DFT-r2SCAN predicts that V₂PdS₄ (P1̄) has a ΔHf of -1.0 eV/atom.

DFT-r2SCAN predicts that RbTlF2 (Fd-3m) has a G-modulus of 13 GPa and an E of 34 GPa.

DFT-PBE predicts that rock-salt LaSb (Fm-3m) has a ΔHf of -1.3 eV/atom. As measured, it has a formation enthalpy of -261.1 kJ/mol (300 K, direct-reaction isoperibol calorimetry).

r²SCAN+rVV10 gives MgBaRb₂Br₆ (Fm3̄m) a calculated band gap Eg of 4.5 eV.

DFT-r2SCAN predicts that EuSrP₂O₆ (P3m1) has a calculated density of 4.72 g/cm3, a decomposition energy ΔEd (compound minus competing phases) of 183 meV/atom and a cohesive energy per atom of 5.55 eV/atom.

rev-vdW-DF2 predicts that IrTi₂H₂ (I4/mmm) has a calculated density of 9.47 g/cm3, a decomposition energy ΔEd (compound minus competing phases) of -10 meV/atom and a DOS at EF of 0.54 per eV per atom.

DFT-HSE06 gives VKSe₂ (R3̄m) a calculated band gap Eg of 1.6 eV.

r²SCAN+U+rVV10 gives Mn₄AsCl₅ (Imma) a site magnetic moment (max.) of 4.27 Bohr magnetons, a magnetisation μ0M of 0.00 T and an energy by which FM order is favored over the best competing order of -166 meV per magnetic atom.

DFT-r2SCAN predicts that Mn3Fe3Si2P (P-62m) has a mean atomic volume of 12 Å³ per atom.

DFT-r2SCAN predicts that Mn₃NaO₄ (Pc) (remark: the magnetic order is undecided) has a site magnetic moment (max.) of 3.79 Bohr magnetons, a magnetisation μ0M of 0.45 T and an energy by which FM order is favored over the best competing order of -102 meV per magnetic atom.

r²SCAN+rVV10 predicts that Mg2Cd2SeS3 (Pmc21) has a ΔHf of -1.2 eV/atom.

r²SCAN+rVV10 predicts that TiCrAs (P-62m) has a G-modulus of 81.8 GPa and an E of 202 GPa.

r²SCAN+rVV10 gives Si2B11O10S7 (P3) a calculated density of 2.35 g/cm3, a decomposition energy ΔEd (compound minus competing phases) of 38 meV/atom and a cohesive energy per atom of 5.96 eV/atom.

DFT-r2SCAN gives ZnMgSr₂Si₂ (Pmc2₁) a calculated density of 3.56 g/cm3, a decomposition energy ΔEd (compound minus competing phases) of 71 meV/atom, a cohesive energy per atom of 3.11 eV/atom and a DOS at EF of 0.08 per eV per atom.

G0W0 from r²SCAN, before the exciton predicts that CaGe₂O₅ (P1̄) has a calculated G₀W₀ quasiparticle gap (excitonic effects neglected) of 5.47 eV.

r²SCAN+U gives Fe₃MnF₁₂ (C2/c) a maximum altermagnetic spin splitting of 0.02 eV, a mean altermagnetic band splitting of 0.006 eV and a stabilization energy of the best altermagnetic state over the best non-altermagnetic state of 7.8 meV per magnetic atom.